Calculated properties

| Formula | Symmetry | Case | Theory | Remark | Result | expt. |
|---|---|---|---|---|---|---|
| Pt2SSe2Te | P3m1 | isolated sheet, 3 ML | MS2 | doubtful | work function 4.75 eV | - |
| SrGe2 | P-3m1 | neutral N interstitial, 27-atom cell, Sr-rich | PBE | - | formation energy 0.79 eV | - |
| ordered GaTe0.75S0.25 | P1 | iron atom occupying a gallium lattice site (Fe_Ga) (site 4 of 4), 1 of 16 replaced | LDA | doubtful: it includes the strain energy of another functional's geometry | substitution energy 2.38 eV | - |
| zinc monosulfide | I-4m2 | neutral zinc vacancy defect (Vac_Zn), (001) biaxial strain ε = -1.2%, 32-atom cell, S-rich limit | r2SCAN | doubtful: it includes the strain energy of another functional's geometry | formation energy 2.73 eV | - |
| Sr4MoRuO8 | Cmmm | - | PBE | - | density 5.693 g/cm³; mean distance to the nearest neighbour 2.125 Å; lattice constant a 5.526 Å; lattice constant b 12.91 Å; lattice constant c 5.524 Å; mean distance from Ru to its 6 nearest neighbours 2.042 Å | - |
| ordered Ge0.5Si0.5O2 | C222_1 | - | HSE06 | - | computed widest gap near the Fermi level 6.115 eV; computed gap between filled and empty levels 6.115 eV | - |
| cadmium dichloride | R-3m | isolated sheet, 2 ML | PBE+D3(BJ) | - | electron effective mass 0.42 m_e | - |
| bismuth oxytelluride(100) surface | I4/mmm | 7.9-Å-thick slab | PET-MAD-S 1.6 (machine-learned potential) | - | surface energy 0.47 J/m2 | - |
| CdSn3O4 | Amm2 | sheet, 2 layers | r2SCAN | doubtful | electron affinity 4.51 eV | - |
| W | Im-3m | Mn substituting for W, 1 in 32 | r2SCAN+rVV10 | doubtful: it includes the strain energy of another functional's geometry | substitution energy 0.58 eV | - |
| gamma-dinickel orthosilicate | - | indium atom occupying a nickel lattice site (In_Ni), 1 of 8 replaced | PBE | doubtful | computed widest gap near the Fermi level 0.857 eV; computed gap between filled and empty levels 0.000 eV | - |
| ordered In0.75Ga0.25Se | P1 | - | PBE+D3(BJ) | - | density 6.070 g/cm³; mean distance to the nearest neighbour 2.595 Å; lattice constant a 6.097 Å; lattice constant b 6.098 Å; lattice constant c 6.112 Å; mean distance from In to its 4 nearest neighbours 2.711 Å | - |
| ordered Sn0.3Ge0.4Si0.3 | P1 | neutral tin antisite on the germanium site (Sn_Ge) (next to 2 Ge, 1 Si and 1 Sn), 30-atom supercell | r2SCAN0 | - | computed widest gap near the Fermi level 1.534 eV; computed gap between filled and empty levels 1.534 eV | - |
| α-titanium(II) oxide | - | - | SevenNet-0 (machine-learned potential) | - | formation energy -2.48 eV/atom | formation enthalpy = -542.7 kJ/mol, or -2.812 eV/atom (monoclinic, 298 K) |
| Co2GaSn(110) surface | P4/mmm | 8.6-Å-thick slab | PBE | - | density of states within about 0.2 eV of the Fermi level 0.755 states/eV per atom; spin polarisation near the Fermi level -9.29 %; largest spin moment on one atom 0.714 μB | - |
| SnSi3 | P3m1 | - | PBEsol | - | volume 23.3 Å³/atom | - |
| lead(II) zirconate | Amm2 | - | PBEsol | - | volume 14.4 Å³/atom | volume = 14.36 Å³/atom (diffraction) |
| S3SeSnTi | P3m1 | bismuth atom occupying a tin lattice site (Bi_Sn), 1 of 4 replaced | PBE+D3(BJ) | - | substitution energy 1.33 eV | - |
| gallium monoarsenide(110) surface | - | 16.1-Å-thick slab | PBEsol | - | electron affinity 4.09 eV | electron affinity = 4.07 eV (single crystal, (110) face, photoelectric threshold minus gap) |
| zircon-type hafnium(IV) silicate | - | neutral silicon antisite on the hafnium site (Si_Hf), 36-atom supercell | r2SCAN | - | computed widest gap near the Fermi level 4.091 eV; computed gap between filled and empty levels 4.091 eV | undoped HfSiO4 (amorphous): band gap = 6.0 eV |
| yttrium(III) fluoride(010) surface | Pnma | 6.9-Å-thick slab | SCAN | - | computed band gap 7.79 eV | - |
| CsH2NaO2 | Pm | neutral interstitial sodium (Na_i), 48-atom supercell | PBEsol | doubtful | net spin moment of the cell 0.213 μB; largest spin moment on one atom 0.007 μB | - |
| Cl4PbSn | - | isolated sheet | PBEsol | - | ionization potential 6.85 eV | - |
| ordered PtGe0.5Si0.5(010) surface | Pmc2_1 | 12.1-Å-thick slab | WC | - | work function 4.70 eV | - |